Pb4SSe2Te in P4/mmm, No. 123 by r2SCAN -> average volume per atom 30.2 A^3/atom
ZrTi2TaGe2 in P4mm, No. 99 by PET-OMat-S (machine-learned potential) -> average volume per atom 17.3 A^3/atom
Hf3TaC4 in I4/mmm, No. 139 by r2SCAN+SOC -> average volume per atom 12.1 A^3/atom
LaPbO2Br in I4mm, No. 107, (001) plane strained biaxially by +2% by PBEsol -> average volume per atom 21.7 A^3/atom
Ca3NF3 in Pm-3m, No. 221 by vdW-DF3-opt2 -> average volume per atom 15.6 A^3/atom
C15 TiCr2, (001) plane strained biaxially by +3% by OFR2 -> average volume per atom 13.3 A^3/atom; vs expt.: unstrained TiCr2 (P63/mmc): volume 14.05 Å³/atom (diffraction)
Ir2CuAl6 in P-3m1, No. 164 by PET-OMAD-S (machine-learned potential) -> average volume per atom 16.4 A^3/atom
AgZnVO4 in I-4, No. 82, (100) plane strained biaxially by -0.8% by HISS -> average volume per atom 15.4 A^3/atom
ZrTaAlC in P63mc, No. 186 by PET-OMat-S (machine-learned potential) -> average volume per atom 15.9 A^3/atom
AgSn2 in Fm-3m, No. 225, (111) plane strained biaxially by +0.8% by HSE06 -> average volume per atom 25.6 A^3/atom
InAlPSb in Pmm2 by PET-MAD-S 1.6 (machine-learned potential) -> average volume per atom 27.1 A^3/atom
iron thiochromite in C2/m, No. 12, (001) plane strained biaxially by -1.6% by r2SCAN -> average volume per atom 13.2 A^3/atom; vs expt.: unstrained FeCr2S4 (Fd-3m): volume 17.85 Å³/atom (diffraction)
YAu4Sn in P6/mmm, No. 191 by HSE06 -> average volume per atom 20.7 A^3/atom
B3 beryllium telluride by PET-OMAD-S (machine-learned potential) -> average volume per atom 22.1 A^3/atom
Cs2PtH6 in Fm-3m, No. 225 by PET-MAD-S 1.6 (machine-learned potential) -> average volume per atom 20.4 A^3/atom
SiP in R3m by r2SCAN+rVV10 -> average volume per atom 20.5 A^3/atom; vs expt.: SiP (Cmc21): volume 20.64 Å³/atom (293 K, diffraction)
SrLa2HfO6 in R3, No. 146 by HSE06 -> average volume per atom 15.9 A^3/atom
CaGaH5 in P21, No. 4, (001) plane strained biaxially by +1% by LDA -> average volume per atom 9.8 A^3/atom
TlLiMg3O4 in Cm, No. 8 by r2SCAN -> average volume per atom 12.6 A^3/atom
YZn2AlSi in Imm2, No. 44 by HSEsol -> average volume per atom 17.3 A^3/atom
Ta6O in C2/m by r2SCAN -> average volume per atom 16.3 A^3/atom
Hf3Ru2Co in P4/mmm, No. 123 by PET-OMat-S (machine-learned potential) -> average volume per atom 16.6 A^3/atom
Zn2Sb2O7 in C2/m, No. 12 by r2SCAN -> average volume per atom 14.2 A^3/atom
CsRbZn2P2 in P-3m1 by vdW-DF -> average volume per atom 29.0 A^3/atom
ZrVAl2 in I4/mmm by r2SCAN -> average volume per atom 16.7 A^3/atom
4H-metallic silver, uniaxial strain ε = -1.2% along [11-20] by r2SCAN+D3(BJ) -> average volume per atom 16.8 A^3/atom; vs expt.: unstrained Ag (P63/mmc): volume 18.04 Å³/atom (diffraction)
Cs2AgAuTiS4 in C222, No. 21 by rVV10 -> average volume per atom 27.9 A^3/atom
MnNi in Pmmn, No. 59 by r2SCAN -> average volume per atom 10.3 A^3/atom; vs expt.: MnNi (P4/mmm): volume 11.89 Å³/atom (diffraction)
Sn7Ge6Si3 in Pm, No. 6 by SevenNet-l3i5 (machine-learned potential) -> average volume per atom 27.6 A^3/atom
SiSn in P63mc by HSE06 -> average volume per atom 27.1 A^3/atom
Zr2Nb2VN5 in P3m1 by r2SCAN -> average volume per atom 10.9 A^3/atom
AgCu2AsTe4 in I-42m, -1.6% biaxial strain in the (001) plane by PET-OMAD-S (machine-learned potential) -> average volume per atom 27.2 A^3/atom